DFT results

Task: estimate the GGA-PBE result for gamma′-Fe4C (space group Pm-3m) (+1% biaxial strain in the (001) plane).
Answer: cell volume per atom 11 Å^3/atom

Task: estimate the PET-MAD-S 1.6 (machine-learned potential) result for MoW<sub>2</sub>HfN<sub>4</sub> (space group P-3m1, trigonal).
Answer: lowest zone-center optical phonon frequency (negative if imaginary) 93.88 1/cm

Q: What does SevenNet-l3i5+D3(BJ) (machine-learned potential) give for HZO (space group Pmmn, orthorhombic)?
A: The cell volume per atom is 11 Å^3/atom.

Q: What does HSE06@PBE give for a sheet of Mo<sub>2</sub>Se<sub>3</sub>S (remark: doubtful)?
A: The conduction band minimum below the vacuum level is 3.6 eV.

Task: estimate the GGA-PBEsol result for Al<sub>5</sub>PAs<sub>4</sub> (space group R3m, rhombohedral) (under biaxial strain of -1% in the (0001) plane).
Answer: effective mass of electrons 0.31 m₀

Task: estimate the GGA-PBEsol result for CdZnW2O8 (space group P2) (+1.2% uniaxial strain along [100]).
Answer: strain energy per atom 0.580 meV atom⁻¹ and uniaxial stress (tension positive) 1.538 GPa

Q: What does r2SCAN meta-GGA give for Al<sub>5</sub>GaN<sub>3</sub>P<sub>3</sub> (space group P3m1, trigonal)?
A: The arithmetic mean of the Voigt and Reuss shear moduli is 67.92 GPa, the VRH Young's modulus is 171.9 GPa, the C<sub>11</sub> is 211.0 GPa, the C<sub>12</sub> is 70.95 GPa, the C<sub>13</sub> is 72.42 GPa and the C<sub>33</sub> is 251.2 GPa.

Q: What does GGA-PBE give for rutile germanium dioxide (space group P4<sub>2</sub>/mnm, tetragonal) (initial symmetry Pnnm)?
A: The E − E<sub>rutile</sub> is 0.000 meV atom⁻¹.

Task: estimate the MACE-MPA-0 (machine-learned potential) result for nickel disilicide (space group Fm-3m, cubic) (-1.5% uniaxial strain parallel to [110]).
Answer: strain energy per atom 1.353 meV atom⁻¹ and uniaxial stress (tension positive) -2.135 GPa

Q: What does GGA-PBE give for Pt<sub>3</sub>LaB (space group P6/mmm, hexagonal) (under biaxial strain of -1.6% in the (0001) plane)?
A: The DOS within ~0.2 eV of E<sub>F</sub> is 0.391 states/eV per atom and the direction-averaged in-plane stress σ<sub>ip</sub> (positive for tension) is -4.511 GPa.

Q: What does rev-vdW-DF2 give for AlB7N8 (space group Pmm2) (remark: doubtful)?
A: The hole effective mass m<sub>h</sub>* harmonically averaged over directions is 1.264 m₀.

Task: estimate the GGA-PBE result for BaSrRu2O6 (space group P4/mmm) (-2% uniaxial strain along [110]).
Answer: net magnetic moment μ 0.4 μB per atom

Task: estimate the GGA-PBEsol result for Sc<sub>2</sub>Lu<sub>2</sub>Si<sub>3</sub> (space group P-6m2, hexagonal) (at 2 GPa).
Answer: cell volume per atom 24 Å^3/atom

Task: estimate the DFT-LDA result for a sheet of SnGeSeTe (uniaxial strain of +3% parallel to the shortest primitive vector, no Poisson relaxation) (remark: doubtful).
Answer: E<sub>vac</sub> − E<sub>VBM</sub> 5.2 eV

Task: estimate the PBE+D3(BJ) result for tungsten disulfide (space group P6<sub>3</sub>/mmc, hexagonal) (remark: without LO-TO splitting).
Answer: highest Γ-point phonon frequency 438 1/cm
In the lab, it shows a highest zone-centre phonon of 438.3 cm⁻¹ (powder, 300 K, infrared reflectance).

Q: What does GGA-PBE give for diniobium carbide (space group P-3m1, trigonal) (under biaxial strain of +0.8% in the (0001) plane)?
A: The DOS within ~0.2 eV of E<sub>F</sub> is 0.469 states/eV per atom, the strain energy per atom is 2.566 meV atom⁻¹ and the direction-averaged in-plane stress σ<sub>ip</sub> (positive for tension) is 3.649 GPa.